Computed values

Formula & Symmetry & Case & measured & Functional & Remark & E_vac − E_VBM [eV] \\
\hline
monoclinic strontium zirconium palladium telluride (SrZrPdTe₃) & P2₁/m & (010) face, 8.2 Å film & - & PBEsol & - & 4.34 \\
BaSrSeTe & R3m & (11-20) surface, 7.0 Å film & - & PBEsol+D3(BJ) & - & 3.72 \\
orthorhombic scandium indium nitride (Sc₂InN₃) & Pmmn & (010) face, 9.1 Å film & - & HSE06 & - & 4.37 \\
rhombohedral ordered PbS₀.₅Te₀.₅ (112̄0) surface & R3m & 10.6 Å film & - & r²SCAN & - & 4.81 \\
monoclinic barium titanium oxide (BaTiO₃) & C2/c & (110) face, 15.1 Å film & - & LDA & - & 5.23 \\
orthorhombic ordered K₀.₅Li₀.₅CuBr₂ (001) surface & I222 & 4.2 Å film & - & r²SCAN & - & 5.54 \\
monoclinic Ag₂HgSnS₃Te (010) surface & Cm & 16.3 Å film & - & LDA & - & 6.02 \\
orthorhombic ordered ZnS₀.₂Te₀.₈ (100) surface & Imm2 & 8.4 Å film & - & HSE06 & - & 5.92 \\
trigonal Ga₄NP₃ (112̄0) surface & P3m1 & 5.5 Å film & - & r²SCAN & - & 5.75 \\
BeGeSb2 & I-42d & (110) surface, 10.3 Å film & - & r2SCAN+D3(BJ) & - & 4.76 \\
orthorhombic LiCaBi intermetallic & Pnma & (100) face, 7.7 Å film & - & HSE06 & - & 3.85 \\
TlHF₂ & - & thin film exposing the (100) face, about 9 Å thick (on the ordered crystal's own axes) & - & r²SCAN & - & 6.98 \\
monoclinic niobium vanadium oxide (NbVO₅) & P2₁/m & (010) face, 3.7 Å film & - & HISS & - & 8.80 \\
double perovskite CaHe₂ZrF₆ (110) surface & - & 9.0 Å film & - & HSE12 & - & 10.36 \\
trigonal ordered Mg₀.₅Cd₀.₂₅Hg₀.₂₅Te (112̄0) surface & P3m1 & 6.9 Å film & - & PBEsol & - & 5.49 \\
tetragonal ordered Mg₀.₂Cd₀.₈O (100) surface & I4̄ & 15.7 Å film & - & mTASK & - & 5.24 \\
rhombohedral InGa₃BP₅ (112̄0) surface & R3m & 7.6 Å film & - & rev-vdW-DF2 & - & 5.37 \\
Gd2O3 & - & (0001) film, about 12 Å thick, with S for the outermost O & - & PBEsol & - & 7.26 \\
rhombohedral calcium lanthanum zirconium oxide (CaLa₂ZrO₆) & R3̄ & (101̄0) face, 5.2 Å film & - & r2SCAN+D3(BJ)-ATM & - & 4.98 \\
anatase TiO₂ (101) surface & - & 10.5 Å film & ionisation energy 8.07 eV ((101) face, photoelectron spectroscopy) & PBEsol & - & 7.52 \\
Rb2HOCl & P21/m & (010) surface, 6.6 Å film & - & LDA & - & 4.14 \\
ZrS₂Br₂ & - & freestanding sheet & - & HISS & - & 7.17 \\
InGa2B2Sb5 & R3m & (11-20) surface, 8.2 Å film & - & LDA & - & 4.72 \\
triclinic RbSbF₃Br (010) surface & P1̄ & 20.4 Å film & - & r2SCAN+D4 & - & 6.20 \\
tetragonal strontium lead telluride (Sr₃PbTe₄) & P4/mmm & (110) face, 13.1 Å film & - & PBEsol & - & 4.63 \\
orthorhombic zinc vanadium oxide (ZnVO₃) & Cmcm & (010) face, 10.2 Å film & - & r²SCAN & - & 5.74 \\
Bi2S2Se & - & sheet & - & LDA & - & 6.41 \\
Sr₂AsI & - & thin film exposing the (112̄0) face, about 9 Å thick (on the ordered crystal's own axes) & - & BEEF-vdW & - & 3.74 \\
Mg2CdZnSe4 & Cm & (010) surface, 4.2 Å film & - & HISS & - & 7.10 \\
Cs2LaAgI6 & - & (10-10) film, about 7 Å thick & - & PBEsol+D3(BJ) & - & 5.04 \\
tetragonal ordered Mg₀.₄Hg₀.₂Zn₀.₄Se (100) surface & I4̄m2 & 4.1 Å film & - & PBEsol+D3 & - & 5.58 \\
Ga6Te2Se3S & Cm & sheet, 1 layer & - & r2SCAN+D3(BJ) & doubtful & 5.74 \\